Simulation summary

When Zr₃Ni₂Al₉Si₂ (I4/mmm) is calculated with r²SCAN, the density is 4.42 g/cm³, the energy above competing phases is 42 meV/atom, the cohesive energy is 4.80 eV/atom and the states at Fermi level is 0.33 per eV per atom. When Ta₃BeN (Cmcm) (wavelength: 633, thickness: 10) is calculated with r2SCAN, from the optical spectrum, the plasma energy of the free electrons is 3.55 eV. We ran r²SCAN on Ca₂PF (P2₁/c) and found that its computed least direct gap is 2.67 eV. We ran r²SCAN on Y₅Pt₂In₄ (Pbam) and found that its volume is 24 Å³/atom. When HfPt5As (P4/mmm) is calculated with r²SCAN, the volume is 17 Å³/atom. We ran PBE on KBBr4 (Ama2) and found that its volume is 35 Å³/atom. When Sr₂Ta₂Mo₂O₁₃ (Fmm2) is calculated with r²SCAN, the formation energy is -2.8 eV/atom. We ran r2SCAN+rVV10 on Ba₃(BO₃)P (R3m) and found that its volume is 22 Å³/atom. When Ba3(BO3)P (P63/mmc) is measured, the volume is 22.13 Å³/atom (diffraction). When Tl₂SnTe₂ (R3̄m) is calculated with r2SCAN+rVV10, the density is 7.79 g/cm³ and the cohesive energy is 2.94 eV/atom. When VSbO3 (R-3) is calculated with HSE06, the computed least direct gap is 2.64 eV. When Pd₃US₄ (Pm3̄n) is calculated with r²SCAN, the net magnetic moment is 0.3 μB/atom. We ran PBE on U₄Al₂C₃ (P4/mmm) and found that its largest atomic moment is 2.21 μB, its magnetisation is 0.00 T, its size of the spin polarisation at Fermi level is 0.0 % and its lead of parallel spins over the best other order is -4 meV per magnetic atom. We ran r2SCAN+rVV10 on KSe (dipotassium diselenide) (P6̄2m) and found that its formation energy is -1.1 eV/atom. We ran HSE06 on Li4CoO4 (Cmcm) and found that its largest atomic moment is 3.12 μB, its magnetisation is 0.00 T and its lead of parallel spins over the best other order is -24 meV per magnetic atom. When franklinite (ZFO) is calculated with r2SCAN+U, the gain of the lowest order found, collinear or not, over the try's own is 0.6 meV per magnetic atom, the gain of a non-collinear order with the crystal held is 0.7 meV per magnetic atom, the angle between the nearest spins that lie on no one line is 60 °, the gain of a non-collinear order over the lowest collinear one is 0.6 meV per magnetic atom, the gain of a non-coplanar order over the lowest flat or collinear one is 0.0 meV per magnetic atom and the lead of the lowest order, collinear or not, over parallel spins is 7 meV per magnetic atom. When GdAgSi (P-6m2) is calculated with r²SCAN, the net magnetic moment is 2.5 μB/atom. We ran an independent-particle absorption spectrum (r2SCAN+rVV10, shifted to HSE06's gap) on LiTl₂AgTe₂ (P4̄m2) (gap: HSE06, wavelength: 589, thickness: 500) and found that its computed height of the onset of absorption above the band gap is 0.85 eV, its spread of the onset of absorption between polarisations is 0.00 eV, its absorption coefficient at 589 nm is 13.37 per μm, its limiting solar efficiency of a film 500 nm thick is 11.4 %, its refractive index at 589 nm is 4.40 and its birefringence at 589 nm is 0.311. We ran r²SCAN on SmFeAl (Amm2) and found that its formation energy is -0.2 eV/atom. We ran r2SCANh on Li₅Lu₅Mg₂O₁₂ (F222) and found that its computed band gap is 5.9 eV. We ran PBE on Li₂B₂O (R3̄m) and found that its formation energy is -0.7 eV/atom. We ran r²SCAN on CrV₃AsSe₃ (Pm) and found that its net magnetic moment is 0.0 μB/atom. When Ti₂Ta₅Ga₃C₄ (P6₃/mmc) is calculated with PBEsol, the formation energy is -0.7 eV/atom. We ran r2SCAN+rVV10 on Li₃PS₄ (lithium orthothiophosphate) (Cmc2₁) and found that its formation energy is -1.0 eV/atom. When BaCoS₂ (Cmcm) is calculated with HSE06, the computed least direct gap is 3.02 eV and the density is 4.43 g/cm³.